Within r2SCAN+rVV10, ThGaN [#129] is found to have an atomic volume of 21.9 Å^3/atom.

Al2O3 [Pbcn] was studied in PBEsol, where its atomic volume equals 8.4 Å^3/atom. In experiments on Al2O3 (R-3c), the volume is 8.53 Å³/atom (diffraction).

ZnIr3Mg2 [#194] was studied in PBEsol, where its atomic volume equals 15.8 Å^3/atom.

Within r2SCAN+D4, ZnCu2Br2Cl2 [#42] is found to have an atomic volume of 23.0 Å^3/atom.

CuHgSCl [Pmma] was studied in r2SCAN+rVV10, where its atomic volume equals 22.1 Å^3/atom. Measurements on CuHgSCl (Pbam) find a volume of 22.36 Å³/atom (diffraction).

PdSeIBr [#2] was studied in r2SCAN+rVV10, where its atomic volume equals 27.6 Å^3/atom.

Within r2SCAN, AlZnIr2 [#123] is found to have an atomic volume of 13.4 Å^3/atom.

Cu2BaS2 [#164] was studied in r2SCAN, where its atomic volume equals 20.1 Å^3/atom. When Cu2BaS2 (Pnma) is measured, the volume is 19.67 Å³/atom (diffraction).

Within r2SCAN, TaPt2 [Cmcm] is found to have an atomic volume of 16.1 Å^3/atom. Experimentally, TaPt2 (Cmcm) has a volume of 15.90 Å³/atom (diffraction).

Within r2SCAN, Sc2B2S [#187] is found to have an atomic volume of 12.9 Å^3/atom.

Within r2SCAN, KZnP [P63/mmc] is found to have an atomic volume of 24.1 Å^3/atom. Measurements on it find a volume of 24.48 Å³/atom (diffraction).

Within r2SCAN, CuLi2O2 [#12] is found to have an atomic volume of 9.1 Å^3/atom. As measured, CuLi2O2 (Immm) has a volume of 9.85 Å³/atom (diffraction).

LuPaO4 [I41/amd] was studied in PBEsol, where its atomic volume equals 12.3 Å^3/atom.

Within r2SCAN, Cd3La [#225] is found to have an atomic volume of 25.0 Å^3/atom.

ThRhGeH [P-6m2] was studied in r2SCAN, where its atomic volume equals 16.1 Å^3/atom.

Within r2SCAN+rVV10, BiSbO3 [#9] is found to have an atomic volume of 16.6 Å^3/atom.

Tl2CuIn3S6 [R3m] was studied in r2SCAN, where its atomic volume equals 22.7 Å^3/atom.

LaPbBS4 [#4] was studied in r2SCAN, where its atomic volume equals 22.6 Å^3/atom.

CdCaGe [#189] was studied in r2SCAN, where its atomic volume equals 23.0 Å^3/atom.

PtBaI6 [#15] was studied in r2SCAN+rVV10, where its atomic volume equals 38.8 Å^3/atom.

Within r2SCAN, LiHgB3O6 [P21/c] is found to have an atomic volume of 11.1 Å^3/atom.

Within r2SCAN, AuAsSe [#8] is found to have an atomic volume of 21.8 Å^3/atom.

Within r2SCAN+rVV10, Na2LiAlF6 [P21/c] is found to have an atomic volume of 10.2 Å^3/atom. Measurements on it find a volume of 10.63 Å³/atom (293 K, diffraction).

Within r2SCAN, InZn2NaTe4 [#31] is found to have an atomic volume of 33.1 Å^3/atom.

NaKSb2S4 [#1] was studied in r2SCAN, where its atomic volume equals 28.3 Å^3/atom.

BiSrI [#139] was studied in r2SCAN+rVV10, where its atomic volume equals 35.0 Å^3/atom.

Within r2SCAN, Rh3Ca3NaH12 [#166] is found to have an atomic volume of 9.9 Å^3/atom.

LuCr2Ga [Fm-3m] was studied in r2SCAN+rVV10, where its atomic volume equals 17.1 Å^3/atom.

Within PBEsol, ScMgP8 [C2] is found to have an atomic volume of 19.1 Å^3/atom.

Within r2SCAN+rVV10, tetragonal YC2 [#139] is found to have an atomic volume of 13.8 Å^3/atom. In the lab, it shows a volume of 13.95 Å³/atom (diffraction).

MnReGdH7 [#160] was studied in r2SCAN, where its atomic volume equals 9.1 Å^3/atom.

Within r2SCAN, Cu3S2 [#194] is found to have an atomic volume of 16.0 Å^3/atom.